Computed values

We ran optB86b-vdW on GaZrSc (No. 129) and found that its electronic density of states near the Fermi level (within about 0.2 eV) is 0.776 states/eV per atom.
We ran r²SCAN on Ruddlesden-Popper SnBa2O4 (No. 139) and found that its lowest ω_opt(Γ) (< 0 if imaginary) is 90.72 cm-1, its ε∞ (isotropic average) is 3.990, its static refractive index n(0) averaged over directions is 1.998 and its ne − no is 0.027.
We ran GGA-PBEsol on TiPdTe4 (P-3m1) and found that its lowest ω_opt(Γ) (< 0 if imaginary) is 30.11 cm-1, its ρph(300 K) in the ab plane is 39.53 uOhm cm, its e-ph resistivity at 300 K (I ∥ c) is 92.56 uOhm cm, its electron-phonon coupling constant λ is 0.294 and its electron mean free path (EMFP) at 300 K is 7.720 nm.
When CaSn2As (P4/mmm) (on the lattice of CaSn2Sb) is calculated with r²SCAN, the average distance from each atom to its closest neighbor is 3.281 Å and the average As-site bond length (12 nearest neighbors) is 3.374 Å.
When Co2Nb (No. 71) is calculated with GGA-PBEsol, the mean atomic volume is 12.5 A^3/atom. Experimentally, Co2Nb (Fd-3m) has a volume of 12.95 Å³/atom (diffraction).
When HgCd6S6Se (No. 160) is calculated with Stillinger-Weber (force field), the lowest ω_opt(Γ) (< 0 if imaginary) is 33.16 cm-1.
We ran GGA-PBEsol on C16 NiZr2 (No. 140) (uniaxial strain ε = +0.75% along [110]) and found that its mean atomic volume is 17.7 A^3/atom. In the lab, unstrained NiZr2 (I4/mcm) shows a volume of 18.32 Å³/atom (diffraction).
When Hf3C2 (P-3m1) (on the lattice of Sc3C2) is calculated with HSE, the electronic density of states near the Fermi level (within about 0.2 eV) is 0.529 states/eV per atom.
We ran r2SCAN+D3(BJ)-ATM on ordered AlTa0.5Nb0.5O4 (No. 71) and found that its ε∞ (isotropic average) is 4.517 and its static refractive index n(0) averaged over directions is 2.125.
When Y3MgC (No. 221) (uniaxially strained by +3% along [110], zero transverse strain) is calculated with GGA-PBEsol (remark: without LO-TO splitting), the maximum zone-center phonon frequency (no LO-TO splitting) is 277 cm-1.
We ran HSE06+D3(BJ) on Pt2SnHfSe8 (No. 10) (uniaxial strain ε = -2.4% along [100]) and found that its mean atomic volume is 21.9 A^3/atom.
When HgAu2SiSSe3 (No. 8) is calculated with PET-OMAD-S (machine-learned potential) (remark: without LO-TO splitting), the maximum zone-center phonon frequency (no LO-TO splitting) is 489 cm-1.
We ran r²SCAN on MoNb5 (No. 123) and found that its a is 3.259 Å, its c is 9.910 Å, its density is 8.841 g/cc and its average distance from each atom to its closest neighbor is 2.814 Å.
We ran revPBE0 on ordered GaAs0.6Sb0.4 (No. 119) and found that its computed electronic band gap is 1.45 eV. In the lab, GaAs0.6Sb0.4 (alloy, F-43m) shows a band gap of 0.95 eV (298 K, E0 transition; flash-evaporated films and bulk samples, optical measurement).
When ordered Hf0.25Zr0.25Ti0.5NiGe (No. 6) is calculated with HSE, the computed direct gap Eg,dir is 0.818 eV.
We ran r²SCAN on AgTeO (No. 1) and found that its lowest ω_opt(Γ) (< 0 if imaginary) is 35.33 cm-1, its ε∞ (isotropic average) is 8.246 and its static refractive index n(0) averaged over directions is 2.872.
When Ga6PNSb4 (No. 21) is calculated with MACE-MPA-0 (machine-learned potential), the GH is 24.08 GPa, the E_Hill is 63.51 GPa, the frequency of the highest optical mode at Γ in the computed cell is 383.3 cm-1, the Ga3NSb2–Ga3PSb2 mixing energy (I-4m2 endmembers as reference) is 4.714 meV atom⁻¹, the Poisson's ratio (Hill) is 0.319 and the Vickers hardness (empirical model) is 3.636 GPa.
We ran DFT-LDA on SnTi2 (No. 194) ((0001)-plane biaxial strain: -1.5%) and found that its electronic density of states near the Fermi level (within about 0.2 eV) is 0.577 states/eV per atom, its strain energy per atom is 9.573 meV atom⁻¹ and its mean biaxial stress (tension positive) is -5.471 GPa.
We ran CHGNet 0.3.0 (machine-learned potential) on Ba2Sc2O5 (P4/mmm) (at 6 GPa) and found that its lowest ω_opt(Γ) (< 0 if imaginary) is 82.44 cm-1.
When Rb3ClBr2 (No. 164) (lattice fixed to that of Cs3ClBr2) is calculated with DD-r2SCANH, the computed direct gap Eg,dir is 7.456 eV.
When Ba4P2ClBr (P2/m) is calculated with r²SCAN, the a is 8.111 Å, the lattice constant b is 4.683 Å, the c is 8.183 Å, the density is 4.113 g/cc, the average distance from each atom to its closest neighbor is 3.251 Å and the lattice parameter β (conventional cell) is 109.3 degrees.
When Sn2AuRh (No. 164) is calculated with r²SCAN, the density is 10.80 g/cc, the average distance from each atom to its closest neighbor is 2.711 Å, the a is 4.157 Å, the c is 5.517 Å and the average Rh-site bond length (8 nearest neighbors) is 2.711 Å.
We ran MS-B86bl on AuLaAs (No. 156) and found that its mean atomic volume is 23.6 A^3/atom.
We ran r²SCAN on TiMgTeO6 (No. 149) (remark: without LO-TO splitting) and found that its maximum zone-center phonon frequency (no LO-TO splitting) is 687 cm-1.
When TiZr2SiO8 (No. 21) is calculated with r²SCAN, the ΔEf is -3.28 eV per atom.
We ran DFT-LDA on Rb2Mg2AsBi (No. 99) and found that its ΔEf is -0.61 eV per atom.
When PdPt7 (No. 225) is calculated with GGA-PBEsol, the Poisson's ratio (Hill) is 0.385, the isotropic aggregate VP is 4.266 km/s, the transverse acoustic velocity vT in polycrystalline form is 1.847 km/s and the Debye temperature from elastic constants is 252.1 K.
We ran MS-PBEl on C49 ZrSi2 (under 6 GPa pressure) and found that its electronic density of states near the Fermi level (within about 0.2 eV) is 0.201 states/eV per atom.
When SnInAu2 (No. 119) is calculated with DFT-LDA (remark: doubtful: it includes the strain energy of another functional's geometry), the ΔEf is -0.03 eV per atom.
We ran r2SCAN+SOC on SnGe4Pb7 (No. 156) and found that its mean atomic volume is 28.9 A^3/atom.
We ran r2SCAN+D3(BJ) on Ga2ZnMgBa (No. 119) (uniaxial strain ε = +1% along [110]) and found that its electronic density of states near the Fermi level (within about 0.2 eV) is 0.413 states/eV per atom, its strain energy per atom is 0.561 meV atom⁻¹ and its axial stress under uniaxial loading (tensile positive) is 0.734 GPa.
When InGe2 (C2/m) is calculated with GGA-PBEsol (remark: without LO-TO splitting), the maximum zone-center phonon frequency (no LO-TO splitting) is 127 cm-1.